Computed values

- Bi2InGaO6 [P-6m2, #187], at 1.5 gigapascals: DFT-PBE calculated electronic band gap 1.33 eV
- CoPt [Imm2, #44]: DFT-PBEsol density of electronic states g(E) within roughly 0.2 eV on either side of the Fermi level 1.084 states/eV per atom, near-EF spin polarization -56.69 %, maximum site-projected spin moment 1.882 μ_B; vs observed: CoPt (P4/mmm): ordered moment = 1.7 μB (for Co, on a powder)
- RbMnInF6 [Imma]: PBE+U magnetization M 0.00 Bohr magnetons per atom
- V4HfCN4 [R3m, #160]: MACE-MPA-0 (machine-learned potential) bulk elastic modulus 251 GPa